Simulation summary

formula; symmetry; system; method; calculated minimum direct band gap [eV]; experiment
Cl (chlorine); Cmce; at 3 GPa; LDA; 1.871; -
MgAgGaTe3; Cm; -; PBEsol; 0.231; -
C7H3F2As; P2_1/m; -; GW (G0W0@r2SCAN); 4.492; -
hexagonal Al4SiC4; -; -; B1WC; 2.776; smallest direct gap = 3.2 eV (hexagonal wurtzite-type Al4SiC4, phase modulated spectroscopic ellipsometry)
Ga4BPAs4; Imm2; +2% biaxial strain in the (100) plane, other dimensions held; r2SCAN; 0.499; -
Ba6SnO8; Fm-3m; on the lattice of Sr6SnO8; B1WC; 2.708; -
C4H5N3Se5; P-1; -; rVV10; 0.987; -
TeBr; C2/m; +3.38% shear strain between [010] and [100]; HSE06@PBE; 1.538; -